In experiments on unstrained K2CdSnS4 (monoclinic), the density is 3.209 g/cm³ (calculated from lattice parameters, X-ray). Within r2SCAN meta-GGA, K2CdSnS4 in No. 121 (+0.5% (110) biaxial strain) is found to have an a of 7.809 Å, a unit cell dimension c of 6.796 Å, a ρ of 3.507 g/cm^3, an average nearest-neighbor distance of 2.662 Å, a shortest center-to-vertex distance in the Cd coordination polyhedron of 2.600 Å and a longest Cd bond length in the first coordination shell of 2.602 Å. Ti2GaSb3 in P-4m2 was studied in DFT (PBEsol), where its enthalpy of formation equals -0.45 eV/atom. As measured, LaNbO4 (C2/c) has an optical gap of 4.35 eV (from a fit that allows for excitons, at an unstated temperature, by diffuse reflectance, on a powder). fergusonite LaNbO4 in C2/c (+2.4% biaxial strain in the (001) plane, other dimensions held) was studied in HSE06 hybrid DFT, where its computed smallest valence-to-conduction band gap at the same k-point equals 5.531 eV. Zr2Ti2GeSi in P4mm was studied in r2SCAN meta-GGA, where its density of states N(E) averaged over approximately E_F ± 0.2 eV equals 0.827 states/eV per atom. Zr2FeRh in No. 123 was studied in DFT (PBEsol), where its lowest zone-center optical phonon frequency (negative if imaginary) equals 101.1 cm^-1. Within r2SCAN meta-GGA, Al4GeO8 in No. 12 (uniaxially strained by +1% along [100]) is found to have a lowest zone-center optical phonon frequency (negative if imaginary) of 173.5 cm^-1, a mean high-frequency relative permittivity of 3.024 and a direction-averaged n(0) of 1.739. Within HSE06 hybrid DFT, SrLa2Se2F4 in I4/mmm (on the lattice of SrLa2S2F4) (remark: without LO-TO splitting) is found to have a highest Γ-point phonon frequency of 397 cm^-1. Within HISS, ZrTaSnS6 in No. 156 is found to have a density of states N(E) averaged over approximately E_F ± 0.2 eV of 0.222 states/eV per atom. MnGa4 in No. 229 (+2% (001) biaxial strain) was studied in HSE06 hybrid DFT, where its net magnetic moment μ equals 0.00 μB/atom. As measured, unstrained ZnAl2O4 (gahnite, Fd-3m) has a refractive index of 1.8 (at 589 nm, approximate value). ZnAl2O4 spinel in Fd-3m (-0.75% uniaxial strain along [110]) was studied in HSE06+BSE, where its refractive index at λ = 589 nm from the Bethe–Salpeter equation equals 1.833. ordered AlP0.5Sb0.5 in No. 160 was studied in DFT (PBEsol), where its atomic volume equals 24.6 Å^3/atom. Within r2SCAN meta-GGA, Tl3VO4 in No. 44 (uniaxially strained by +1.5% along [100]) is found to have a lowest zone-center optical phonon frequency (negative if imaginary) of 22.36 cm^-1, a mean high-frequency relative permittivity of 5.188 and a direction-averaged n(0) of 2.278. ZnAl2SnO6 in No. 164 (+0.8% (0001) biaxial strain) was studied in r2SCAN+D3(BJ), where its out-of-plane strain normal to (0001) equals -1.163 %. Within DFT (PBEsol), InGa2Al2N5 in No. 44 is found to have a conduction-band effective mass of 0.20 m_0. Within PET-OMAD-S (machine-learned potential), BaSr3Zn4In4 in No. 6 is found to have a bulk modulus K of 37 GPa. Within r2SCAN meta-GGA, HfTiCSi in No. 31 (remark: doubtful: it includes the strain energy of another functional's geometry) is found to have an enthalpy of formation of -0.53 eV/atom. Rh3AsP in No. 24 was studied in PET-MAD-S 1.6 (machine-learned potential), where its bulk modulus K equals 193 GPa. Within r2SCAN meta-GGA, Ge3SnTe4 in R-3m is found to have an atomic volume of 28.0 Å^3/atom. Within r2SCAN meta-GGA, Hf2Co in I4/mcm is found to have an atomic volume of 17.8 Å^3/atom. SrPd2Pt2Ag in No. 44 was studied in DFT (PBEsol), where its atomic volume equals 18.0 Å^3/atom. ScSe in No. 194 was studied in r2SCAN meta-GGA, where its elastic tensor component C13 equals 71.48 GPa, its elastic tensor component C33 equals 158.7 GPa, its elastic tensor component C44 equals 75.11 GPa, its VRH Poisson's ratio equals 0.248, its longitudinal acoustic velocity (polycrystalline average) equals 5.629 km/s and its shear sound speed (polycrystalline) equals 3.260 km/s. Within MS0, W3Ag in No. 221 is found to have an atomic volume of 15.6 Å^3/atom. Within HSE03, MnPdNi2 in C2/m (remark: doubtful: it relaxed to a cell whose proportions differ from the given one's by over 8%) is found to have a net magnetic moment μ of 1.51 μB/atom. As measured, Te2Bi2Se (R-3m) has a density of 7.5 g/cm³ (kawazulite) and a = 4.281, c = 29.922 Å (powder X-ray diffraction). Within HSE06+D3, tetradymite-type Te2Bi2Se in No. 166 is found to have a ρ of 7.668 g/cm^3, an average nearest-neighbor distance of 3.040 Å, an a of 4.290 Å, a unit cell dimension c of 30.65 Å and a mean distance d_avg of the 6 nearest atoms from the Bi site of 3.058 Å.